DFT results

1. Cd$_{2}$FeHgTe$_{4}$ [Pmm2, #25], +2.25% strain applied along the [010] axis: r²SCAN magnetic moment 0.00 Bohr magnetons per atom
2. Ag$_{4}$Cd$_{2}$SiGeS$_{8}$ [Pm, #6], (001) plane strained biaxially by +2%, remaining dimensions unchanged: PBEsol electron effective mass m* 0.14 m₀
3. Sc5IrIn4 [P4/mmm]: LAK DOS within ~0.2 eV of E$_{F}$ 0.761 states/eV per atom
4. Cd$_{3}$Pb$_{2}$Se$_{3}$TeS [Cm, #8]: HSE06 crystallographic density D$_{x}$ 5.704 g/cm^3, mean NN distance 2.669 Å, cell length a 25.75 Å, lattice parameter b 4.338 Å, unit cell dimension c 6.090 Å, β (conventional cell) 100.6 degrees
5. MgCd2ZnTe4 [R3m], R3m order with 20% unlike pairs: HSE06 calculated E$_{g}$ 1.76 eV
6. Co$_{3}$Ag$_{4}$Cu [P2/m, #10], ε$_{biax}$ = +1% in the (001) plane: PET-OMat-S (machine-learned potential) strain energy per atom 1.683 meV per atom, mean in-plane stress (negative in compression) 1.797 GPa
7. β-NiAl: PBEsol crystallographic density D$_{x}$ 6.064 g/cm^3, mean NN distance 2.479 Å, cell length a 2.863 Å, average distance from the Al site to its 12 nearest neighbors 2.607 Å; vs observed: density 5850 kg/m³, a = 2.88 Å
8. Zr$_{2}$ZnN [Cmcm, #63]: N12 heat of formation -1.02 eV atom⁻¹
9. LaMnTiSi$_{2}$ [I-4m2, #119]: LDA lowest optical phonon frequency at Γ (imaginary shown as negative) 150.3 1/cm
10. Pd2Ni12CuAg [Cmmm]: PBEsol spin polarization around the Fermi energy -60.22 %, largest local spin magnetic moment μ$_{spin}$ 0.652 Bohr magnetons
11. Ru$_{2}$Co$_{2}$Al$_{7}$ [C2/m, #12]: rSCAN DOS within ~0.4 eV of E$_{F}$ 0.530 states/eV per atom
12. YRu$_{2}$Hg$_{3}$ [P6/mmm, #191], fixed YRu$_{2}$Zn$_{3}$ cell: PBEsol magnetic moment 0.00 Bohr magnetons per atom
13. MoWPt$_{4}$Si$_{6}$ [Pm, #6], (001) plane strained biaxially by -3%, remaining dimensions unchanged: PET-OMAD-S (machine-learned potential) strain energy per atom 43.09 meV per atom, mean in-plane stress (negative in compression) -17.00 GPa
14. Ni$_{4}$Ru$_{3}$Al [Pmmm, #47]: PET-OMAD-S (machine-learned potential) atomic volume 11.9 Å³ per atom
15. CrNiF$_{6}$ [R-3, #148], ε$_{biax}$ = -3% in the (0001) plane: r²SCAN0 calculated smallest direct gap 3.795 eV, largest local spin magnetic moment μ$_{spin}$ 1.831 Bohr magnetons, strain energy per atom 3.321 meV per atom, mean in-plane stress (negative in compression) -1.667 GPa
16. gamma-Ca$_{2}$SiO$_{4}$ [Pnma, #62]: HSE06 calculated smallest direct gap 6.034 eV
17. InAlS$_{2}$ [Pnma, #62]: HSE06 (remark: doubtful: it includes the strain energy of another functional's geometry) heat of formation -0.82 eV atom⁻¹
18. C$_{10}$H$_{10}$Cl$_{2}$HgN$_{6}$O$_{2}$ [P-1, #2], at 3 GPa: r²SCAN+rVV10 electron effective mass m* 4.85 m₀
19. L10 PtFe, ε$_{biax}$ = +1.6% in the (001) plane: r²SCAN+rVV10 (remark: not the ground state) DOS within ~0.4 eV of E$_{F}$ 0.867 states/eV per atom, largest local spin magnetic moment μ$_{spin}$ 3.336 Bohr magnetons, strain energy per atom 5.501 meV per atom, mean in-plane stress (negative in compression) 3.897 GPa; vs observed: PtFe (P4/mmm): ordered moment 2.8 μB (for Fe, by neutron diffraction, on a bulk sample)
20. MgPt$_{5}$Al$_{4}$ [P4/mmm, #123]: HSE06 atomic volume 14.7 Å³ per atom
21. Ti$_{5}$Se$_{6}$Te$_{4}$ [P-3m1, #164]: HSE06 DOS within ~0.4 eV of E$_{F}$ 0.285 states/eV per atom
22. ordered AgTe₀.₂₅Se₀.₂₅S₁.₅ [P1]: r²SCAN cell length a 6.585 Å, lattice parameter b 6.645 Å, unit cell dimension c 7.891 Å, crystallographic density D$_{x}$ 4.992 g/cm^3, mean NN distance 2.364 Å
23. AgCuGa$_{2}$Te$_{3}$Se [Cm, #8]: PBEsol E$_{rel}$ (reference: P1 ordering, 67% unlike pairs) 13.94 meV per atom
24. Ag$_{7}$Cu [Pmmm, #47]: LDA (remark: doubtful: it includes the strain energy of another functional's geometry) heat of formation 0.08 eV atom⁻¹